DFT results

In experiments on SnGe7 (alloy, Fd-3m), the band gap is 0.49 eV (film, 4 K, photoluminescence peak). We ran hybrid DFT (HSE06) on SnGe7 [P-43m] and found that its calculated Eg is 0.13 eV.
When MoTeO6 [R-3, No. 148] is calculated with r²SCANh, the calculated Eg is 2.83 eV.
We ran DFT (r2SCAN) on ScNiB4 [Cmmm, No. 65] and found that its calculated Eg is 0.00 eV.
When RhSbS3 [Pnma, No. 62] is calculated with HSE06+D3, the calculated Eg is 1.13 eV.
We ran hybrid DFT (HSE06) on NbNiP [Pnma, No. 62] and found that its calculated Eg is 0.00 eV.
When BaC2S2O6F6 [C2/c, No. 15] is calculated with hybrid DFT (HSE06), the calculated Eg is 8.53 eV.
When Ti4GaPb2C2 [P63/mmc, No. 194] is calculated with DFT (r2SCAN), the calculated Eg is 0.00 eV.
In experiments on Sr2CuScO3Se (P4/nmm), the band gap is 2.95 eV (powder, diffuse reflectance). We ran hybrid DFT (HSE06) on Sr2CuScO3Se [P4/nmm] and found that its calculated Eg is 2.78 eV.